Sn5Ge11 [P3m1, No. 156] (pressure: 1 GPa) was studied in PBEsol, where its volume equals 26.0 Å³ per atom.
AgLaO2 [P6_3/mmc, No. 194] was studied in PBE+D3, where its volume equals 19.7 Å³ per atom.
Within PBEsol, In2AlN3 [P6_3mc, No. 186] is found to have a volume of 14.0 Å³ per atom.
In the lab, MgS (Fm-3m) at ambient pressure shows a volume of 17.61 Å³/atom (diffraction). Within PBE, magnesium sulphide (MgS) [P4/nmm, No. 129] (pressure: 2 GPa) is found to have a volume of 19.5 Å³ per atom.
Within r2SCAN, MgZnGe4O10 [Amm2, No. 38] is found to have a volume of 10.6 Å³ per atom.
As measured, unstrained CdS (P63mc) has a volume of 25.12 Å³/atom (diffraction). Within Stillinger-Weber (force field), wurtzite cadmium sulphide (-2% uniaxial deformation along [11-20]) is found to have a volume of 24.5 Å³ per atom.
In the lab, unstrained AgCuS (Cmcm) shows a volume of 18.00 Å³/atom (diffraction). silver copper sulfide (AgCuS) [Cmcm, No. 63] (biaxial ε_∥ = -3.6%, (010) plane) was studied in PET-OMAD-S+D3(BJ) (machine-learned potential) (remark: doubtful: it relaxed to a cell whose proportions differ from the given one's by over 8%), where its volume equals 15.5 Å³ per atom.
CoCuSn2 [P-3m1, No. 164] was studied in PBEsol, where its volume equals 17.2 Å³ per atom.
zinc blende gallium bismuthide [F-43m, No. 216] (+0.5% uniaxial deformation along [110]) was studied in PBEsol, where its volume equals 31.7 Å³ per atom.
As measured, Al (Fm-3m) at ambient pressure has a volume of 16.41 Å³/atom (diffraction). Within PBE, aluminum (Al) [Ia-3, No. 206] (pressure: 2.5 GPa) is found to have a volume of 22.5 Å³ per atom.
Hf3Ti5N8 [P-4m2, No. 115] was studied in PBE, where its volume equals 10.5 Å³ per atom.
TiPt3SSe7 [P3m1] (-2.4% biaxial strain in the (11-20) plane) was studied in PBE+D3(BJ), where its volume equals 19.4 Å³ per atom.